DFT results

We ran LAK on LaYAl2O6 (space group Imm2, #44) (P = 6 GPa) (remark: doubtful) and found that its harmonic mean of the directional hole effective masses is 1.667 m0.
We ran vdW-DF-cx on In2B2Sb3As (space group P3m1, #156) and found that its average DOS within approximately ±0.2 eV of the Fermi level is 0.188 states/eV per atom.
When Hg4ZnSe2Te3 (space group R3m) is calculated with HSE06 hybrid DFT, the calculated band gap is 0.0 eV.
When La6LuSe8 (space group Fm-3m, #225) is calculated with r2SCAN meta-GGA, the frequency of the lowest Γ-point optical mode (negative values denote imaginary frequencies) is 65.96 1/cm.
We ran r2SCAN meta-GGA on CuMn2NbO6 (space group R3, #146) (remark: doubtful: two programs disagree under PBEsol) and found that its harmonic mean of the directional hole effective masses is 3.273 m0.
When LuTl3 (space group Pm-3m, #221) is calculated with DFT (PBEsol), the density ρ is 13.05 g/cm3, the mean nearest-neighbour distance is 3.285 Å, the lattice constant a is 4.646 Å and the mean distance d_avg of the 12 nearest atoms from the Lu site is 3.285 Å. In the lab, it shows a = 4.653 Å (diffraction).
When Ag3PTe4 (space group P-43m) is calculated with SCAN, the calculated band gap is 0.0 eV.
When CdInPS (space group R3m, #160) is calculated with HSE06 hybrid DFT, the compression modulus is 65 GPa.